First-principles data

- stannite Cu2HgGeS4 [I-42m], -1% uniaxial strain along [100]: PBEsol+SOC volume 19.4 Å³ per atom; vs lab value: unstrained Cu2HgGeS4 (I-42m): volume = 19.84 Å³/atom (diffraction)
- trigonal Ta₂W₃Mo₄ [P3̄m1, no. 164]: PET-OMat-S (machine-learned potential) volume 16.4 Å³ per atom
- C4H6I2N2Zn [Cmcm], at 2 GPa: HSE06+D3(BJ) volume 14.5 Å³ per atom; vs lab value: C4H6I2N2Zn (Cmcm) at ambient pressure: volume = 17.37 Å³/atom (220 K, diffraction)
- rhombohedral CsNa₂As [R3̄m, no. 166]: PBEsol volume 33.4 Å³ per atom
- VNi3Se4 [P-43m]: SG4 volume 18.8 Å³ per atom
- Mg2Cd3S3Se2 [Imm2]: HSE06 volume 25.7 Å³ per atom
- cubic Ba₂FePbO₆ [Fm3̄m, no. 225], at 9 gigapascals: PET-OMat-S (machine-learned potential) (remark: not the ground state) volume 13.6 Å³ per atom
- C2N2Se [Cmce], at 6 GPa: HSE06+D3(BJ) volume 15.6 Å³ per atom; vs lab value: C2N2Se (Pbca) at ambient pressure: volume = 20.38 Å³/atom (diffraction)